Computed values

[MACE-MPA-0 (machine-learned potential)] MnFe3 in Pmma: transverse acoustic velocity vT in polycrystalline form = 3.171 km/s, Debye temperature ΘD from the average sound velocity = 465.0 K
[MACE-MPA-0 (machine-learned potential)] Cd2SnS3 in C2/m, C2/m order: transverse acoustic velocity vT in polycrystalline form = 1.954 km/s, Debye temperature ΘD from the average sound velocity = 232.2 K
[PBEsol] Cs2ZnI4 in P2_1/m, monoclinic: transverse acoustic velocity vT in polycrystalline form = 0.938 km/s, Debye temperature ΘD from the average sound velocity = 87.45 K
[r2SCAN] Mn5CoZn4 in P4/mmm: transverse acoustic velocity vT in polycrystalline form = 2.857 km/s, Debye temperature ΘD from the average sound velocity = 393.9 K
[PBEsol] HfTa2Fe3 in P4/mmm, tetragonal: transverse acoustic velocity vT in polycrystalline form = 2.336 km/s, Debye temperature ΘD from the average sound velocity = 322.6 K
[PET-OMat-S (machine-learned potential)] AcLaTl2Te3Se in P1, triclinic: transverse acoustic velocity vT in polycrystalline form = 1.485 km/s, Debye temperature ΘD from the average sound velocity = 145.4 K
[r2SCAN] NbO2 in C2/m, monoclinic: transverse acoustic velocity vT in polycrystalline form = 3.410 km/s, Debye temperature ΘD from the average sound velocity = 479.2 K [measured: NbO2 (I41/a): Debye temperature = 597 K (from elastic constants, from low-temperature ultrasonic elastic constants); NbO2 (tetragonal, I41/a): transverse speed of sound = 4.069 km/s (298 K, Hill average from single-crystal constants, ultrasonic pulse)]
[PBEsol] InAlS2 in Cm: transverse acoustic velocity vT in polycrystalline form = 2.107 km/s, Debye temperature ΘD from the average sound velocity = 243.0 K
[PBEsol] CaZn2O3 in Immm, orthorhombic, in the SrZn2O3 lattice: transverse acoustic velocity vT in polycrystalline form = 2.724 km/s, Debye temperature ΘD from the average sound velocity = 395.7 K
[PBEsol] NbMoCo6 in P4/mmm, tetragonal: transverse acoustic velocity vT in polycrystalline form = 3.524 km/s, Debye temperature ΘD from the average sound velocity = 519.0 K
[HSE03] Ti2Cd in P63/mmc: transverse acoustic velocity vT in polycrystalline form = 2.729 km/s, Debye temperature ΘD from the average sound velocity = 343.3 K
[EAM (force field)] Ag5Cu2Au in Amm2 (remark: doubtful: it relaxed to a cell whose proportions differ from the given one's by over 8%): transverse acoustic velocity vT in polycrystalline form = 1.758 km/s, Debye temperature ΘD from the average sound velocity = 234.3 K
[SevenNet-0 (machine-learned potential)] CuZn2AlTe4 in Aem2, orthorhombic: transverse acoustic velocity vT in polycrystalline form = 1.768 km/s, Debye temperature ΘD from the average sound velocity = 192.8 K
[PBEsol] Pb4SSe2Te in Imma, orthorhombic, Imma-ordered, unlike-pair fraction 62%: transverse acoustic velocity vT in polycrystalline form = 1.876 km/s, Debye temperature ΘD from the average sound velocity = 201.9 K
[MACE-MPA-0 (machine-learned potential)] Ti2TaMo5 in P4_2/mmc, tetragonal: transverse acoustic velocity vT in polycrystalline form = 2.493 km/s, Debye temperature ΘD from the average sound velocity = 331.2 K
[r2SCAN] Ba2TiOS3 in Immm, orthorhombic: transverse acoustic velocity vT in polycrystalline form = 2.810 km/s, Debye temperature ΘD from the average sound velocity = 329.9 K
[HSE06] Cu2CdSiS2Se2 in C2, monoclinic: transverse acoustic velocity vT in polycrystalline form = 2.414 km/s, Debye temperature ΘD from the average sound velocity = 291.5 K
[PBEsol] ZrRhPdCu in Pmmm, orthorhombic: transverse acoustic velocity vT in polycrystalline form = 2.925 km/s, Debye temperature ΘD from the average sound velocity = 396.6 K
[PBEsol] ordered AlP0.5As0.5 in R3m, rhombohedral (remark: doubtful: it relaxed to a cell whose proportions differ from the given one's by over 8%): transverse acoustic velocity vT in polycrystalline form = 3.723 km/s, Debye temperature ΘD from the average sound velocity = 442.6 K
[HSE06] LaFe2Ga in P63/mmc: transverse acoustic velocity vT in polycrystalline form = 2.555 km/s, Debye temperature ΘD from the average sound velocity = 307.3 K
[rVV10] C2H10N2OSe3W in P21/c: transverse acoustic velocity vT in polycrystalline form = 1.572 km/s, Debye temperature ΘD from the average sound velocity = 226.0 K
[r2SCAN] Ni8Al in I4/mmm, tetragonal: transverse acoustic velocity vT in polycrystalline form = 3.427 km/s, Debye temperature ΘD from the average sound velocity = 516.6 K
[PBEsol] Y2CoPt3Si4 in P-4m2, tetragonal: transverse acoustic velocity vT in polycrystalline form = 2.501 km/s, Debye temperature ΘD from the average sound velocity = 329.7 K
[r2SCAN] TaPtSi in Cmcm, orthorhombic: transverse acoustic velocity vT in polycrystalline form = 2.500 km/s, Debye temperature ΘD from the average sound velocity = 336.7 K [measured: TaPtSi (Pnma): Debye temperature = 318 K (polycrystal, calorimetric, low-temperature specific heat)]